First-principles data

compound; space group; theory; shear modulus of elasticity [GPa]; Young modulus [GPa]; measured
CdAlBiTe; R3m; DFT (PBEsol); 18; 48; -
KLiS; P4/nmm; r2SCAN+rVV10; 19; 49; -
Sr5Ta4O15; P-3c1; DFT (r2SCAN); 73; 186; -
Zr2N; P-31m; DFT (r2SCAN); 85; 220; -
BaZn3Al2; P6/mmm; DFT (r2SCAN); 32; 81; -
Sb2Te3; R-3m; DFT (LDA); 28; 69; shear modulus = 18 GPa (polycrystal, 300 K, resonant ultrasound), Young's modulus = 45 GPa (polycrystal, 300 K, resonant ultrasound)
CaTiPd6; P4/mmm; DFT (r2SCAN); 51; 135; -
zinc-blende ZnPo; -; r2SCAN+rVV10; 20; 52; -
MgHg4Se5; I-4m2; r2SCAN+rVV10; 13; 36; -
orthorhombic PdSi; -; DFT (r2SCAN); 67; 178; -
Ti3GeN2; P63/mmc; DFT (r2SCAN); 125; 312; -
Rh4Zn3Sb; I4/mmm; DFT (r2SCAN); 85; 222; -
Ca3HgO4; Pmmn; DFT (r2SCAN); 27; 74; -
Ba4CaCu2O6(CO3); Amm2; r2SCAN+U+rVV10; 36; 94; -
Sr6Y3Cu8FeO22; P2/m; r2SCAN+U; 65; 169; -
TaVO4; I41md; DFT (r2SCAN); 108; 280; -
LaNi4As2; P42/mnm; DFT (r2SCAN); 61; 161; -
LaWN3; R3c; DFT (r2SCAN); 57; 155; -
Sr10MnRu4O20; I4/m; DFT (r2SCAN); 68; 175; -
HfGeO4; I41/amd; r2SCAN+rVV10; 96; 252; -
Ca3Ru2O9; P-1; DFT (r2SCAN); 28; 73; -
Mn4FeGa; Amm2; DFT (r2SCAN); 55; 139; -
cubic TiO; -; DFT (PBEsol); 70; 193; -
Hf2ZrC2; C2/m; DFT (r2SCAN); 120; 293; -